{"formula": "cristobalite-type BPO4", "experimental value": "volume 10.38 Å³/atom (diffraction)", "xc": "first-order quasi-harmonic phonons in HSE06 (with r²SCAN's k-mesh correction)", "HSE06 equilibrium volume at room temperature with phonon contributions [Å³ per atom]": 10.86, "fraction of the positive contribution to thermal expansion canceled by modes with negative Grüneisen parameters at room temperature (HSE06) [%]": 0.00}